Simulation summary

When ordered Ga0.5Al0.5Sb in P-4m2 is calculated with DFT (PBEsol), the B0 is 53 GPa.
When CuAu-ordered Ga0.5In0.5Sb is calculated with PET-OMAD-S (machine-learned potential), the B0 is 43 GPa.
We ran DFT (PBEsol) on In2GaN3 in I4/mmm and found that its B0 is 186 GPa.
We ran DFT (PBEsol) on TaNbC in P3m1 and found that its B0 is 254 GPa.
When Al3N2P in Imm2 is calculated with PET-OMAD-S (machine-learned potential), the B0 is 142 GPa.
We ran DFT (PBEsol) on TaWCo6 in P-6m2 and found that its B0 is 295 GPa.
We ran DFT-LDA on InBN2 in P-4m2 and found that its B0 is 233 GPa.
When KSnAs in P63mc is calculated with DFT (PBEsol), the B0 is 27 GPa.
We ran r2SCAN meta-GGA on TaWTi2 in F-43m (remark: doubtful) and found that its B0 is 177 GPa.
When Cu3SbTe4 in P-43m is calculated with DFT-LDA, the B0 is 59 GPa.
We ran MACE-MPA-0 (machine-learned potential) on osmium (Os) in P63/mmc and found that its B0 is 432 GPa. When it is measured, the bulk modulus is 373 GPa (hcp).
We ran PET-MAD-S 1.6 (machine-learned potential) on Sn2GeSi in P-4m2 and found that its B0 is 54 GPa.
We ran DFT (PBEsol) on SrAlSiH in P3m1 and found that its B0 is 55 GPa.
We ran DFT (PBEsol) on IrCu in P4/mmm and found that its B0 is 262 GPa.
When bcc niobium is calculated with DFT (PBEsol), the B0 is 183 GPa. Measurements on Nb (Im-3m) find a bulk modulus of 170.3 GPa (bcc).
When sphalerite-type cadmium selenide is calculated with DFT (PBEsol), the B0 is 52 GPa. When CdSe (P63mc) is measured, the bulk modulus is 54 GPa (polycrystal, 298 K).
When Ti2NbAl5 in P4/mmm is calculated with DFT (PBEsol), the B0 is 123 GPa.
We ran DFT (PBEsol) on AlZrCSi in P4/mmm and found that its B0 is 125 GPa.
When YScAl2N4 in R-3m is calculated with PET-OMAD-S (machine-learned potential), the B0 is 204 GPa.
We ran DFT (PBEsol) on AlB2-type yttrium diboride (at 4 GPa) and found that its B0 is 188 GPa.
We ran DFT (PBEsol) on lead metaniobate (PbNb2O6) in P-31m and found that its B0 is 102 GPa.
We ran DFT (PBE) on zinc-blende cadmium sulfide in F-43m (at 2 GPa) and found that its B0 is 62 GPa. As measured, CdS (hexagonal, P63mc) at ambient pressure has a bulk modulus of 59 GPa (293 K, polycrystal average from single-crystal data).
When Ti2VB6 in R-3m is calculated with DFT-LDA, the B0 is 288 GPa.
We ran GFN1-xTB (tight binding) on In4P3As in I-42m and found that its B0 is 64 GPa.
When rock-salt potassium bromide is calculated with DFT (PBEsol), the B0 is 16 GPa. Experimentally, it has a bulk modulus of 15.2 GPa.
We ran SevenNet-0 (machine-learned potential) on NbAlC in P4/nmm (remark: doubtful: the cell is unstable against strain in DFT) and found that its B0 is 158 GPa.
We ran PET-OMAD-S (machine-learned potential) on Pb2CdS3 in P-3m1 and found that its B0 is 62 GPa.
When rock-salt barium selenide (at 1.5 GPa) is calculated with DFT (PBEsol), the B0 is 47 GPa. As measured, BaSe (Fm-3m) at ambient pressure has a bulk modulus of 39.6 GPa (298 K, isothermal).
When zinc-blende copper(I) bromide (at 1.5 GPa) is calculated with DFT (PBEsol), the B0 is 63 GPa. Measurements on CuBr (F-43m) find a bulk modulus of 36.6 GPa (powder, high-pressure neutron diffraction).
We ran DFT (PBEsol) on NbMo2Al in P4/mmm and found that its B0 is 204 GPa.
When GeSiO4 in I-4 is calculated with DFT (PBEsol), the B0 is 27 GPa.
We ran DFT (PBEsol) on α′-Ag3In (at 5 GPa) and found that its B0 is 132 GPa.